Calculated properties

PET-OMAD-S (machine-learned potential) gives AgAl3 [Pm-3m, no. 221] a bulk modulus B_0 of 91 GPa.

Experiment gives PbS (Fm-3m) a bulk modulus of 52 GPa. GGA-PBEsol predicts that B1 lead sulfide has a bulk modulus B_0 of 60 GPa.

PET-OMAD-S (machine-learned potential) predicts that divanadium carbide [P-3m1, no. 164] has a bulk modulus B_0 of 218 GPa.

GGA-PBE gives NbMo [Pm-3m, no. 221] (superlattice with 1/1 periodicity) a bulk modulus B_0 of 217 GPa.

Measurements on unstrained ZnTe (zincblende, F-43m) find a bulk modulus of 51 GPa. GGA-PBEsol gives zinc telluride [F-43m, no. 216] (+0.8% isotropic strain within the (001) plane) a bulk modulus B_0 of 50 GPa.

PET-OMAD-S (machine-learned potential) gives BaSr [Pm-3m, no. 221] a bulk modulus B_0 of 10 GPa.

When La2O3 (P-3m1) is measured, the bulk modulus is 102 GPa (powder, high-pressure X-ray diffraction). GGA-PBEsol predicts that A-lanthanum oxide (under 6 GPa pressure) has a bulk modulus B_0 of 147 GPa.

GGA-PBEsol gives TaVMoP3 [P3m1] a bulk modulus B_0 of 212 GPa.

GGA-PBEsol gives Sc3AlN4 [I4/mmm, no. 139] (+1% isotropic strain within the (001) plane) a bulk modulus B_0 of 206 GPa.

r2SCAN meta-GGA gives Ti2VCN2 [I4/mmm] a bulk modulus B_0 of 296 GPa.

In experiments on CaO (lime, Fm-3m) at ambient pressure, the bulk modulus is 114.7 GPa (single crystal, 298 K, adiabatic). DFT-LDA gives rock-salt calcium oxide (under 8 GPa pressure) a bulk modulus B_0 of 164 GPa.

r2SCAN meta-GGA predicts that TiHfC2 [I4_1/amd, no. 141] has a bulk modulus B_0 of 249 GPa.

GGA-PBEsol gives Mo3TiN4 [Pm-3m, no. 221] a bulk modulus B_0 of 347 GPa.

In experiments on Ti (P63/mmc), the bulk modulus is 105.1 GPa (isothermal). PET-OMat-S (machine-learned potential) gives α-titanium [P6_3/mmc, no. 194] a bulk modulus B_0 of 108 GPa.

GGA-PBEsol predicts that full-Heusler LuPd2Pb has a bulk modulus B_0 of 116 GPa.

In experiments on SnS2 (berndtite, P-3m1), the bulk modulus is 29 GPa (single crystal, linear P-V fit to 5 GPa, static compression). PBE+D3(BJ) predicts that berndtite (tin disulfide) [P-3m1, no. 164] (+2% isotropic strain within the (0001) plane) has a bulk modulus B_0 of 32 GPa.

GGA-PBEsol predicts that Na2PtH4 [I4/mmm, no. 139] (+1% isotropic strain within the (001) plane) has a bulk modulus B_0 of 24 GPa.

PET-MAD-S 1.6 (machine-learned potential) predicts that YGaN2 [P-4m2, no. 115] has a bulk modulus B_0 of 140 GPa.

When YS (Fm-3m) at ambient pressure is measured, the bulk modulus is 93 GPa. GGA-PBEsol predicts that rock-salt yttrium monosulfide (under 1 GPa pressure) has a bulk modulus B_0 of 108 GPa.

Experimentally, CaTe (Fm-3m) has a bulk modulus of 42 GPa (rock-salt). GGA-PBEsol predicts that rock-salt calcium telluride [Fm-3m, no. 225] has a bulk modulus B_0 of 41 GPa.

GGA-PBEsol gives CaCl2 [Fm-3m] a bulk modulus B_0 of 44 GPa.

GGA-PBEsol predicts that LaRu2Si2 [Fmmm, no. 69] has a bulk modulus B_0 of 138 GPa.

PET-OMat-S (machine-learned potential) predicts that Ti2NbCN2 [P3m1] has a bulk modulus B_0 of 265 GPa.

When unstrained CdSe (P63mc) is measured, the bulk modulus is 53 GPa. GGA-PBEsol predicts that sphalerite-type cadmium selenide (+1.6% isotropic strain within the (001) plane) has a bulk modulus B_0 of 50 GPa.

PET-OMAD-S (machine-learned potential) gives Ag3Pd [Pm-3m] a bulk modulus B_0 of 130 GPa.

GGA-PBEsol gives NaMoO2 [R-3m, no. 166] a bulk modulus B_0 of 169 GPa.

In experiments on HfB2 (P6/mmm), the bulk modulus is 222 GPa. GGA-PBEsol gives hexagonal hafnium diboride a bulk modulus B_0 of 266 GPa.

Experimentally, NaH (NaCl, Fm-3m) at ambient pressure has a bulk modulus of 19 GPa. GGA-PBE predicts that rock-salt sodium hydride (under 3 GPa pressure) has a bulk modulus B_0 of 34 GPa.

PET-MAD-S 1.6 (machine-learned potential) predicts that NbIr3 [Pm-3m] has a bulk modulus B_0 of 270 GPa.

PET-OMAD-S (machine-learned potential) predicts that D019 Ti3Ga [P6_3/mmc, no. 194] has a bulk modulus B_0 of 129 GPa.

GGA-PBEsol gives InAl2P2Sb [P3m1, no. 156] a bulk modulus B_0 of 62 GPa.

GGA-PBEsol gives zinc silicon nitride [P3m1, no. 156] a bulk modulus B_0 of 186 GPa.